compound, symmetry, case, expt., theory, remark, result
HfNbRu2N4, P3m1, -, -, r2SCAN+rVV10, -, calculated VBM–CBM gap 0.00 eV
rhombohedral antimony tritelluride, -, +3.6% shear strain between [11-20] and [0001], -, DFT (LDA), -, lowest zone-center optical phonon frequency (negative if imaginary) 49.28 cm^-1
BaSrCa2P2O, I4mm, -1% uniaxial strain along [001], -, DFT-HSE06, -, calculated VBM–CBM gap 1.47 eV
In4BAsP2Sb2, Cm, -, -, PET-MAD-S 1.6+D3(BJ) (machine-learned potential), -, cell volume per atom 25.6 Å³/atom
K3VO4, I-42m, -, -, r2SCANh, -, calculated min. direct gap 5.054 eV
CGeSi6, R3m, -, -, DFT-PBEsol, -, formation energy 0.20 eV per atom
Mg2AgInSe4, I-42m, -1.5% biaxial strain in the (100) plane, -, DD-r2SCANH, -, calculated min. direct gap 2.674 eV
La2RuSe, R-3m, -, -, DFT (LDA), -, average DOS within approximately ±0.2 eV of the Fermi level 0.456 states/eV per atom
BaPd2Pt2Ag, Imm2, -, -, SevenNet-0 (machine-learned potential), without LO-TO splitting, ω_max(Γ) 202 cm^-1
Ta2VC3, P-3m1, -, -, DFT-HSE06, -, formation energy -0.65 eV per atom
zinc-blende ZnS, F-43m, +0.8% biaxial strain in the (110) plane, "unstrained ZnS (zincblende, F-43m): band gap 3.66 eV (300 K, direct)", DFT-HSE06, -, calculated min. direct gap 3.219 eV; E(ε) − E(0) 0.872 meV atom⁻¹; average in-plane stress (σ_xx + σ_yy)/2 (tensile > 0) 1.128 GPa
Pd2AuIn3, P-3m1, -, -, HSE12s, -, calculated VBM–CBM gap 0.00 eV
Fr2RbBiH5F, I4mm, -, -, DFT-r2SCAN, doubtful, hole conductivity effective mass (directional harmonic mean) 1.691 mₑ
MnS2 (manganese disulphide), P-3m1, -, MnS2 (Pa-3): band gap 2.0 eV (approximate value quoted from Zhou et al.), rVV10, -, calculated VBM–CBM gap 0.00 eV
D019 Fe3Ga, P63/mmc, -1.6% biaxial strain in the (10-10) plane, unstrained Fe3Ga (Pm-3m): volume 12.45 Å³/atom (diffraction), PET-OMat-S (machine-learned potential), -, cell volume per atom 11.9 Å³/atom
TiGe2O6, P-31m, -, -, DFT (LDA), -, formation energy -2.45 eV per atom